Calculated properties

crystal, symmetry, case, theory, result, expt.
Hg3S2Se, No. 157, fixed Cd3S2Se cell, r2SCAN0, calculated band-gap energy 1.10 eV, -
rhombohedral double perovskite Ba2BiSbO6, -, ε_biax = +1% in the (0001) plane, r2SCAN meta-GGA, cell length a 6.141 angstrom; length of lattice vector c 14.60 angstrom; density 7.330 g cm⁻³; mean distance to the closest neighbouring atom 2.195 angstrom; perpendicular strain ε⊥ along the (0001) normal -0.913 %, "unstrained Ba2BiSbO6 (R-3): a = 6.059, c = 14.781 Å (diffraction)"
Sc2InTe2S2, C2/m, -, TM, average DOS within approximately ±0.4 eV of the Fermi level 0.346 states/eV per atom, -
Ba2AuIn3, Cm, at 8 GPa, DFT (PBEsol), frequency of the lowest Γ-point optical mode (negative values denote imaginary frequencies) 53.13 cm-1, -